DFT results

According to DFT (r2SCAN), Cr2LuSi2 (#139) has a volume per atom of 16 A^3/atom.

In experiments on Fe2O3 (C2/c), the volume is 10.07 Å³/atom (293 K, diffraction). According to hybrid DFT (HSE06), ferric oxide (Fe2O3) (#15) has a volume per atom of 11 A^3/atom.